PBE+D3(BJ) predicts that STaTe (space group P-6m2) has a volume of 21.5 Å³/atom.
HSE06@PBE gives ordered MoS0.25Se1.75 (space group Pm) (+1.5% (001) biaxial strain, out-of-plane dimension fixed) a calculated bandgap energy of 1.22 eV.
MACE-MPA-0+D3(BJ) (machine-learned potential) predicts that ScIn2YN4 (space group P3m1) (-1.5% biaxial strain in the (11-20) plane) has a volume of 15.5 Å³/atom.
MACE-MPA-0 (machine-learned potential) predicts that ordered InGa0.5Al0.5O3 (space group Cm) has a formation enthalpy of -2.05 eV per atom.
DFT-PBE gives a sheet of ordered W0.5Mo0.5S2 (biaxial in-plane strain ε = +1%) a strain energy Es of 2.799 meV per atom and a mean in-plane stress (σxx + σyy)/2 (negative in compression) of 1.633 N/m.
SevenNet-l3i5 (machine-learned potential) gives Ca2O6SnTa (space group P4/mmm) a bulk elastic modulus of 135 GPa.
hybrid DFT (HSE06) gives a sheet of manganous chloride (lattice fixed to that of CoCl2) an ionisation energy of 7.29 eV.
PET-OMat-S (machine-learned potential) predicts that Ga3In2Zr3 (space group P-6m2) has a lowest zone-center optical phonon frequency (negative if imaginary) of 45.64 cm-1.
PBE+D3(BJ) gives As2I2SbTa (space group P-6m2) a lattice constant a of 3.878 Å, a length of lattice vector c of 12.93 Å, a crystallographic density Dx of 6.966 g/cm3 and a ⟨dNN⟩ of 2.891 Å.
DFT (LDA) predicts that AuNi2PtSi2 (space group P3m1) (under biaxial strain of -0.5% in the (0001) plane) has a strain perpendicular to the (0001) plane of 0.752 %.
DFT-PBE gives Ruddlesden-Popper distrontium titanate (space group I4/mmm) a volume of 14.0 Å³/atom. When Sr2TiO4 (I4/mmm) is measured, the volume is 13.58 Å³/atom (diffraction).
DFT (r2SCAN) predicts that HfO5W (space group Pm) has a me* of 0.74 m_0.